First-principles data

r2SCAN+D3(BJ) run on C3H12GaN (R3m, rhombohedral), at 6 GPa finished: volume = 7.0 Å³ per atom; vs experiment: C3H12GaN (R3m) at ambient pressure: volume 9.78 Å³/atom (150 K, diffraction)